First-principles data

We ran HSE06, corrected for spin-orbit coupling on NiTa2O6 (P42/mnm) and found that its formation energy is -2.65 eV/atom.
When CsCl-type CsI (Pm-3m) is calculated with r2SCAN meta-GGA, the static dielectric constant is 7.0. Experimentally, it has a static permittivity of 6.56 (CsCl structure, 300 K).
When wulfenite (lead molybdenum oxide) (I4₁/a) is calculated with B3LYP, the computed band gap is 4.47 eV.
When beta-GeS2 (P21/c) is calculated with vdW-DF-cx, the computed least direct gap is 2.26 eV.
When Pb2NbO2(SeO3)2Cl (P21) (on the r2SCAN structure) is calculated with DD-RSH-CAM with spin-orbit coupling, the computed least direct gap is 4.91 eV.
We ran r2SCAN0 on PbBiO₂Cl (Cmcm) and found that its lattice constant a is 5.613 Å, its lattice constant b is 12.476 Å and its lattice constant c is 5.550 Å. Experimentally, it has a = 5.627, b = 12.425, c = 5.575 Å (diffraction, on the paper's own axes).
We ran r2SCAN0 on HgCr₂Se₄ (mercury chromium selenide) (Fd3̄m) and found that its computed least direct gap is 1.61 eV. In experiments on it, the band gap is 0.8 eV (295 K, optical absorption edge).
When CdCl2 (R-3m) (on the r2SCAN+rVV10 structure) is calculated with r2SCAN+rVV10 with independent particles and HSE06's gap, where absorption reaches 1 per μm (remark: by direct transitions alone, 0.25 eV above the indirect gap), the computed optical gap is 5.17 eV. Experimentally, it has a band gap of 6.4 eV (single crystal, near-normal-incidence reflectance).